Task: estimate the r²SCAN result for BeZnSn<sub>2</sub>Sb<sub>3</sub>P in P1, triclinic.
Answer: m<sub>h</sub>* (harmonic average over directions) 0.111 m₀

Q: What does r²SCAN give for LaNiCuSi<sub>2</sub> in I-4m2, tetragonal (lattice fixed to that of ZrNiCuSi<sub>2</sub>)?
A: The 300 K lattice-scattering resistivity in the basal plane is 26.92 uOhm cm, the c-axis ρ<sub>e</sub>-ph at room temperature is 16.66 uOhm cm, the λ<sub>ep</sub> is 0.457 and the electron mean free path at room temperature is 6.205 nm.

Q: What does GGA-PBEsol give for KS in P-6m2?
A: The V/N is 29.5 Å3/atom.

Q: What does HSE06 give for BaMnFeP<sub>2</sub> in I-4m2, tetragonal?
A: The largest local spin magnetic moment μ<sub>spin</sub> is 4.074 μ_B.

Task: estimate the GW (G0W0@r2SCAN) result for Sr<sub>2</sub>SnO<sub>3</sub>Se in Ama2, orthorhombic.
Answer: calculated direct band gap 4.070 eV

Task: estimate the r²SCAN result for CuPS in Pmn2<sub>1</sub>, orthorhombic.
Answer: minimum optical phonon frequency ω<sub>min</sub> at the Γ point (imaginary modes negative) 101.2 cm^-1

Q: What does rVV10 give for Sn<sub>4</sub>ZrS<sub>4</sub>Se<sub>6</sub> in P3m1, trigonal?
A: The formation energy is -0.59 eV per atom.

Q: What does SCAN give for HfRhNiZn in I-4m2, tetragonal?
A: The formation energy is -0.67 eV per atom.

Q: What does DD-r2SCANH give for BSe in R-3m (on the lattice of BS)?
A: The calculated E<sub>gap</sub> is 2.91 eV.

Task: estimate the mTASK result for GaAl<sub>3</sub>P<sub>3</sub>As in P3m1, trigonal.
Answer: calculated E<sub>gap</sub> 2.62 eV

Task: estimate the HSEsol result for Zn<sub>4</sub>S<sub>3</sub>Se in Cm, monoclinic.
Answer: calculated E<sub>gap</sub> 2.87 eV

Task: estimate the HSE06 result for GaAl<sub>3</sub>Sb<sub>3</sub>As in R3m, rhombohedral.
Answer: calculated direct band gap 0.861 eV and m<sub>h</sub>* (harmonic average over directions) 0.173 m₀

Q: What does GGA-PBEsol give for HfTaGaC in P-3m1, trigonal (biaxial ε<sub>∥</sub> = +1%, (11-20) plane)?
A: The V/N is 15.1 Å3/atom.

As measured, unstrained LiTaO3 (R3c) has a density of 7.35 g/cm³ (powder, 293 K). As measured, unstrained LiTaO3 (rhombohedral perovskite, R3c) has a = 5.153, c = 13.78 Å.
Task: estimate the r²SCAN result for ferroelectric LiTaO3 in R3c (-1.5% uniaxial strain along [0001]).
Answer: a 5.159 angstrom, lattice constant c 13.59 angstrom, ρ 7.500 g/cm^3, average nearest-neighbor distance ⟨d<sub>NN</sub>⟩ 1.937 angstrom, minimum first-shell distance around Ta 1.912 angstrom and maximum distance from Ta to its first-shell neighbors 2.063 angstrom

Q: What does GGA-PBEsol give for PdIn<sub>2</sub> in P4/nmm, tetragonal?
A: The formation energy is -0.27 eV per atom.

Q: What does HSE06+BSE give for Mg<sub>2</sub>SeBr<sub>2</sub> in P-3m1, trigonal?
A: The refractive index at 589 nm including excitonic effects is 2.245.

Task: estimate the HSE06 result for LiCuGa2Se4 in I-42m.
Answer: calculated direct band gap 1.600 eV

Q: What does GGA-PBEsol give for SnHfSiGeO<sub>7</sub> in P1, triclinic (-3.6% [001] uniaxial strain)?
A: The minimum optical phonon frequency ω<sub>min</sub> at the Γ point (imaginary modes negative) is 65.91 cm^-1, the direction-averaged optical dielectric constant is 4.345 and the polarization-averaged long-wavelength refractive index is 2.085.

Task: estimate the r2SCAN+SOC result for Sr<sub>4</sub>PbSe<sub>5</sub> in I4/m, tetragonal (remark: doubtful: it includes the strain energy of another functional's geometry).
Answer: formation energy -2.02 eV per atom

Q: What does GGA-PBEsol give for SrZrPt2 in P4/mmm?
A: The Debye temperature from elastic constants is 223.0 K.

Task: estimate the LDA result for MgNiSb in F-43m, cubic (lattice fixed to that of InNiSb).
Answer: net spin moment 0.00 μ_B/atom

Task: estimate the GGA-PBEsol result for B<sub>3</sub>N<sub>2</sub>As in I-4m2, tetragonal (at 2.5 GPa).
Answer: minimum optical phonon frequency ω<sub>min</sub> at the Γ point (imaginary modes negative) 254.7 cm^-1, orientation-averaged phonon thermal conductivity at room temperature 124.5 W/(m·K), lattice thermal conductivity perpendicular to the c axis at room temperature 150.4 W/(m·K) and average κ<sub>L</sub> at room temperature (isotopically pure) 129.8 W/(m·K)

In experiments on TeO2 (P41212), the volume is 14.70 Å³/atom (diffraction).
Q: What does HSE06 give for TeO2 in Fdd2 (remark: doubtful: it relaxed to a cell whose proportions differ from the given one's by over 8%)?
A: The V/N is 16.2 Å3/atom.

Task: estimate the r2SCAN+D3(BJ)-ATM result for ScZn<sub>2</sub>SbO<sub>6</sub> in R3, rhombohedral (+3.6% [0001] uniaxial strain).
Answer: V/N 11.2 Å3/atom